Calculated properties

Task: estimate the GFN1-xTB (tight binding) result for CuPt-ordered GaP<sub>0.5</sub>As<sub>0.5</sub> in R3m.
Answer: mean atomic volume 23.2 Å^3/atom

Task: estimate the PET-MAD-S 1.6 (machine-learned potential) result for ordered Ga<sub>0.5</sub>Al<sub>0.5</sub>N in P3m1.
Answer: mean atomic volume 10.9 Å^3/atom

Q: What does SevenNet-l3i5 (machine-learned potential) give for Si4 Ta1 W1 in C2/m (uniaxial strain ε = -1.5% along [100])?
A: The mean atomic volume is 14.2 Å^3/atom.

Task: estimate the PBEsol result for Cd7 S4 Se4 Sn1 in Cmmm.
Answer: mean atomic volume 21.3 Å^3/atom

Task: estimate the PBE result for Al1 Eu1 P2 Zn1 in Cm.
Answer: mean atomic volume 19.8 Å^3/atom

Task: estimate the MACE-MPA-0 (machine-learned potential) result for palladium ditelluride (PdTe<sub>2</sub>) in Pa-3 (pressurized to 4 GPa).
Answer: mean atomic volume 23.7 Å^3/atom
In the lab, PdTe2 (P-3m1) at ambient pressure shows a volume of 23.90 Å³/atom (113 K, diffraction).

Q: What does SevenNet-l3i5 (machine-learned potential) give for Hg1 Se1 Te2 Zn2 in P3m1?
A: The mean atomic volume is 29.9 Å^3/atom.

Task: estimate the EAM (force field) result for Ni2 Pt1 in P-3m1.
Answer: mean atomic volume 12.0 Å^3/atom

Task: estimate the PBE+D3(BJ) result for Al1 As3 Ga2 in Imm2 (biaxially strained by -1.6% in the (001) plane).
Answer: mean atomic volume 22.7 Å^3/atom

Q: What does MACE-MPA-0 (machine-learned potential) give for Mg1 O8 Ti4 in R-3m?
A: The mean atomic volume is 11.6 Å^3/atom.

Q: What does LDA give for orthorhombic GeS2 in Fdd2?
A: The mean atomic volume is 23.8 Å^3/atom.
Experimentally, it has a volume of 24.82 Å³/atom (diffraction).

Q: What does r²SCAN+rVV10 give for C1 Ge3 Si4 in P-43m?
A: The mean atomic volume is 17.9 Å^3/atom.

Task: estimate the r2SCAN result for MgSO4 in Cmcm.
Answer: mean atomic volume 10.9 Å^3/atom
As measured, MgSO4 (Cmcm) has a volume of 10.96 Å³/atom (4 K, diffraction).

Task: estimate the LDA result for R8 silicon.
Answer: mean atomic volume 17.4 Å^3/atom
Experimentally, Si (Fd-3m) has a volume of 20.02 Å³/atom (diffraction).

Task: estimate the PBEsol result for Al2 Cu1 Ni2 Ru1 in P-4m2.
Answer: mean atomic volume 14.8 Å^3/atom

Task: estimate the MEAM (force field) result for Al3 Pt5 in Pbam (biaxially strained by +2.4% in the (001) plane).
Answer: mean atomic volume 14.6 Å^3/atom